Simulation summary

At the GGA-PBEsol level, ZrTi₃Si₃Ge (Pm, #6) ((001)-plane biaxial strain: +3.6%) shows a theoretical energy gap of 0.00 eV.
According to HSE03, PtSSe (P-6m2, #187) (in the MoSSe lattice) has a theoretical energy gap of 0.00 eV.
At the RPBE level, Ta₃AlC₂ MAX phase ((0001)-plane biaxial strain: -2%) shows a theoretical energy gap of 0.00 eV.
According to GGA-PBE, TmYAg₂ (Fm-3m, #225) ((111)-plane biaxial strain: +1.5%) has a theoretical energy gap of 0.00 eV.
At the HSE06@PBE level, Ga₆Al₂P₇As (P3m1, #156) (under biaxial strain of +2.25% in the (0001) plane, other dimensions fixed) shows a theoretical energy gap of 1.79 eV.
According to GGA-PBEsol, AlTaO₄ (I4₁md, #109) has a theoretical energy gap of 2.57 eV.
According to r2SCAN+rVV10, NbW3Se8 (Imm2) (at 6 GPa) has a theoretical energy gap of 0.00 eV.
According to DFT-LDA, a 2D sheet of CdNi₂Br₆ (uniaxially strained in-plane by -1%, normal to a shortest lattice vector) has a theoretical energy gap of 0.58 eV.
According to HSE06@PBE, rhombohedral MoS₂ (shear strain of +0.75% between the [0001] and [11-20] directions) has a theoretical energy gap of 1.24 eV.
Measurements on PbSe0.5Te0.5 (alloy, Fm-3m) find a band gap of 0.3 eV (300 K, optical gap). According to PBE0, Pb2SeTe (P3m1) has a theoretical energy gap of 2.16 eV.
At the GGA-PBEsol level, cubic SrZrO₃ shows a theoretical energy gap of 3.23 eV.
According to HSE06@PBE, HgPbSSe (P3m1, #156) has a theoretical energy gap of 0.97 eV.
According to r2SCAN meta-GGA, α-CsPbI₃ has a theoretical energy gap of 1.73 eV.
According to HSE06@PBE, GeSi₅ (Imm2, #44) (P = 8 GPa) has a theoretical energy gap of 0.98 eV.
At the HSE06 hybrid DFT level, Li₄TiCO₆ (C2, #5) (under biaxial strain of -3% in the (001) plane, other dimensions fixed) shows a theoretical energy gap of 6.21 eV.
At the GGA-PBE level, MgZnSi2O6 (C2/c) shows a theoretical energy gap of 4.14 eV.
According to HSE06 hybrid DFT, InNbC2 (P63mc) has a theoretical energy gap of 1.03 eV.
According to GW (G₀W₀@PBE), GeSnO4 (Cmmm) has a theoretical energy gap of 2.64 eV.
According to DFT-LDA, BaTiV2O8 (I-4m2) (at 6 GPa) has a theoretical energy gap of 1.42 eV.
In the lab, RbF (NaCl structure, Fm-3m) shows a band gap of 10.3 eV. At the GGA-PBE level, RbF (F-43m, #216) shows a theoretical energy gap of 4.67 eV.
Experiment gives ZnS (F-43m) a band gap of 3.54 eV (zincblende, 300 K, direct). According to GGA-PBE, zinc-blende ZnS (F-43m) has a theoretical energy gap of 2.03 eV.
According to WC, RhCuAl₂ (P4/mmm, #123) ((001)-plane biaxial strain: -1%) has a theoretical energy gap of 0.00 eV.
At the GGA-PBEsol level, Ta2WMoP4 (Pmm2) (+1% uniaxial strain along [100]) shows a theoretical energy gap of 0.00 eV.
As measured, WSSe (P3m1) has an optical gap of 1.9 eV (film, 1 layer, 0 K, photoluminescence). According to HSE06@PBE, WSSe (P-3m1) (+2% uniaxial strain along [11-20], other dimensions held) has a theoretical energy gap of 1.17 eV.